Simulation summary

crystal	symmetry	system	functional	result	expt.
In5GaP3As3	Cm	-	PBEsol	formation energy per atom -0.21 eV atom⁻¹	-
Ir4CuNi3	P-1	-	PBEsol	mean density of states in a window of roughly ±0.4 eV centred on EF 1.273 states/eV per atom; configurational energy (Fmm2 ordering taken as zero) -1.498 meV per atom	-
Pb₂SiO₄	Pnma	-	HSE06	calculated minimum vertical band gap 4.478 eV	-
Ti5Se6Te4	P-3m1	-	LDA	mean density of states in a window of roughly ±0.4 eV centred on EF 0.511 states/eV per atom	-
Sb₂Te₃	R3̄c	under uniaxial strain of +1% in the [11̄00] direction	r2SCAN	atomic volume 36.4 Å3/atom	unstrained Sb2Te3 (R-3m): volume 31.97 Å³/atom (302 K, diffraction)
O3-NaScO₂	-	-	HSE06	average electron effective mass 1.06 m0	-
C₆H₈N₁₀O₁₀	P1̄	-1.6% isotropic strain within the (010) plane	LDA	calculated minimum vertical band gap 2.489 eV	-
body-centered cubic Ag₃PO₄	-	under uniaxial strain of -1.6% in the [001] direction	HSE06	calculated band gap 1.79 eV	-
C₁₇H₁₀N₅O₈Te₄	P1̄	-	r2SCAN+D3(BJ)	average electron effective mass 3.11 m0	-
MnCoB₂	Pmc2₁	-	AM05	near-EF spin polarization -41.59 %; largest single-site spin moment (m_max) 1.608 Bohr magnetons	-
Pd2PTe3	P-3m1	-	MACE-MPA-0 (machine-learned potential)	elastic modulus C44 11.54 GPa; Poisson's ratio from the Hill-averaged bulk and shear moduli 0.317; longitudinal wave velocity of the polycrystalline aggregate 2.639 km s⁻¹; aggregate shear-wave velocity VS 1.366 km s⁻¹; θD from elastic constants 157.3 K	-
CuSbF6	P3m1	-	r2SCAN+D3(BJ)	formation energy per atom -2.17 eV atom⁻¹	-